Simulation summary

Compound, Space group, System, Method, Remark, Result, experiment
NbWAl, P-6m2, -, r2SCAN, -, volume 16.7 Å³/atom, -
ordered Ge₀.₅Si₂.₅N₄, #82, -, PET-MAD-S 1.6 (machine-learned potential), -, volume 9.8 Å³/atom, -
ordered Ge₀.₂₅Si₀.₇₅, #166, -, GFN1-xTB (tight binding), -, elastic constant C44 39.15 GPa; Poisson's ratio (Hill average) 0.276; Vickers hardness (empirical estimate) 6.477 GPa; longitudinal speed of sound in a polycrystal 6.927 km/s; transverse speed of sound in a polycrystal 3.853 km/s; elastic Debye temperature 452.2 K, -
delta-titanium nitride, -, -, LDA, -, volume 9.1 Å³/atom, volume = 9.51 Å³/atom (diffraction)
Na₂PO₈Cl, #143, -, PBEsol, doubtful, lattice constant a 5.895 Å, -
CuInCl₄, #65, at 6 GPa, HSE06, -, calculated smallest direct gap 1.846 eV, -
hexagonal lanthanum oxysulfide, -, -, HSE06@PBE, -, calculated smallest direct gap 4.798 eV, -
In₂GeSiO₇, #8, "+3% biaxial strain in the (001) plane, other dimensions held", r2SCAN, -, calculated smallest direct gap 2.602 eV, -